Calculated properties

With HSE06, we obtain for the (1 0 0) Sc$_{3}$In$_{2}$GaN$_{6}$ surface (No. 12) (thickness t = 14.5 Å) (remark: doubtful: the step to a band edge, which was taken from another method's bands, may not hold here) a calculated E$_{gap}$ of 0.4 eV.
Calculations on Bi$_{2}$SeSCl$_{2}$ (No. 26) with MACE-MPA-0+D3(BJ) (machine-learned potential) (remark: doubtful: it relaxed to a cell whose proportions differ from the given one's by over 8%) yield a bulk modulus K of 26 GPa.
With PET-OMAD-S (machine-learned potential), we obtain for Sn3CSi12 (I-4m2) a mean atomic volume of 21 Å3/atom.
Calculations on the (1 0 0) NiFe surface (No. 12) (thickness t = 8.2 Å) with PBE yield a specific surface energy of 2.0 J/m².
With LDA, we obtain for the (1 1 0) CoAuCuIn surface (No. 216) (thickness t = 4.3 Å) (remark: doubtful) a net magnetic moment μ of 0.3 μB per atom.
With SevenNet-l3i5 (machine-learned potential), we obtain for the (0 1 0) TiTaAl$_{4}$ surface (No. 38) (thickness t = 3.9 Å) a specific surface energy of 1.7 J/m².
With r²SCAN, we obtain for a neutral vacant Ge site (VGe) (site 1 of 3) in Sn$_{5}$SiGe$_{6}$ (No. 157) (supercell of 36 atoms) an average outward breathing displacement of the defect's nearest neighbours of -0.207 angstrom and a largest displacement of a host atom of 0.438 angstrom.
With PBE, we obtain for Ta$_{2}$TiC$_{3}$ (No. 12) (biaxial ε$_{∥}$ = -0.75% in (11$\bar{2}$0) ∥ {110}_cubic) an a-axis length of 5.399 angstrom, a cell parameter along the b axis of 3.154 angstrom and a length of lattice vector c of 7.603 angstrom.
Calculations on the (110) surface of chalcopyrite MgSnAs2 (I-42d) (4.3 Å film) with HSE06@PBE yield a calculated E$_{gap}$ of 1.9 eV.
With EAM (force field), we obtain for the (0 0 1) CoAl$_{2}$ surface (No. 139) (thickness t = 4.1 Å) a specific surface energy of 1.2 J/m².
With PBEsol, we obtain for Ca2Co2O5 (Pbam) an a-axis length of 5.253 angstrom, a cell parameter along the b axis of 10.08 angstrom and a length of lattice vector c of 3.663 angstrom.
Calculations on alumotantite (AlTaO$_{4}$) with AM05 (remark: doubtful: it includes the strain energy of another functional's geometry) yield a formation enthalpy of -2.9 eV atom⁻¹.
Calculations on the (11$\bar{2}$0) HfWN$_{2}$ surface (No. 187) (thickness t = 4.4 Å) with PBE (remark: doubtful: it includes the strain energy of another functional's geometry) yield a specific surface energy of 2.6 J/m².
Calculations on Mo substituting for Cr in NbCrN (P4/nmm) (1 in 8) with r²SCAN yield a ΔE$_{sub}$ of -0.2 eV.
With PBE+D3(BJ), we obtain for Nb$_{3}$WSe$_{4}$S$_{4}$ (No. 1) a mean atomic volume of 20 Å3/atom.
Calculations on the (0 0 1) B1 RbCl surface (thickness t = 9.8 Å) with PBE0@PBE yield a calculated E$_{gap}$ of 6.8 eV. Experiment gives bulk RbCl (NaCl type, Fm-3m) a band gap of 8.2 eV.
With PBEsol, we obtain for B-site Sn (SnB) in a sheet of BN (biaxial ε$_{∥}$ = +1.6%, doping level 1 in 16) (remark: doubtful) a valence band maximum below the vacuum level of 5.3 eV.
With PBEsol, we obtain for the (11$\bar{2}$0) Ga$_{3}$As$_{2}$Sb surface (No. 156) (thickness t = 8.4 Å) (remark: doubtful: it includes the strain energy of another functional's geometry) a specific surface energy of 0.6 J/m².
With HSE06, we obtain for the (1 1 0) VNbO$_{4}$ surface (No. 109) (thickness t = 9.4 Å) a net magnetic moment μ of 0.3 μB per atom.
Calculations on the (100) surface of PtNi2 (Immm) (4.0 Å film) with PBEsol yield a net magnetic moment μ of 0.7 μB per atom.
Calculations on Sc4AlRu3 (Im-3m) with PBEsol yield a bulk modulus K of 137 GPa.
Calculations on a sheet of Sn$_{2}$ZrPtS$_{4}$Se$_{4}$ with LDA yield a directionally averaged hole effective mass (harmonic mean) of 0.430 mₑ.
Calculations on InSb$_{3}$Te$_{6}$ (No. 8) with PBE+D3(BJ) yield a mean atomic volume of 31 Å3/atom.
Calculations on a sheet of Ga$_{3}$Te$_{2}$Se with BLYP (remark: doubtful) yield an E$_{vac}$ − E$_{CBM}$ of 3.7 eV.
With SevenNet-l3i5 (machine-learned potential), we obtain for BaPbSO$_{5}$ (No. 8) a formation enthalpy of -1.9 eV atom⁻¹.
Calculations on the (1 0 0) NbAs$_{2}$ surface (No. 12) (thickness t = 8.2 Å) with PET-MAD-S 1.6 (machine-learned potential) yield a specific surface energy of 1.5 J/m².
Calculations on NbSe$_{2}$Br$_{2}$ (No. 2) with PBE+D3(BJ) yield an a-axis length of 6.617 angstrom, a cell parameter along the b axis of 6.704 angstrom, a length of lattice vector c of 7.303 angstrom, a D$_{calc}$ of 5.383 g/cm³, a mean nearest-neighbour (NN) spacing of 2.543 angstrom and a mean spacing of neighbouring layers of 6.565 angstrom. Measurements on it find a = 6.66, b = 6.72 Å (on the paper's own axes).
Calculations on Co substituting for Ga (site 2 of 2) in defect chalcopyrite ZnGa2S4 (I-4) (1 in 10) with PET-OMat-S+D3(BJ) (machine-learned potential) yield a ΔE$_{sub}$ of 2.1 eV.
Calculations on the (100) surface of BaZnPF (P4/nmm) (4.2 Å film) with r²SCAN yield a calculated E$_{gap}$ of 1.5 eV.
Calculations on orthorhombic PtSi with MACE-MPA-0 (machine-learned potential) yield a mean atomic volume of 15 Å3/atom. Experimentally, it has a volume of 14.79 Å³/atom (diffraction).
Calculations on a neutral H interstitial in beta-tin Si (I41/amd) (32-atom cell) with GFN1-xTB (tight binding) (remark: doubtful: the k-mesh, or the interpolation on it, may be too coarse) yield an average DOS within approximately ±0.4 eV of the Fermi level of 0.517 states/eV per atom.
Calculations on Si-site Sb (SbSi) (site 2 of 2) in GeSi$_{5}$N$_{8}$ (No. 82) (substituted fraction x = 1/10) with PBE (remark: doubtful: the moment doesn't fit the electron count, so bands are partly filled on this k-mesh) yield a total spin moment per cell of 0.778 μ_B and a largest single-site spin moment (m$_{max}$) of 0.130 μ_B.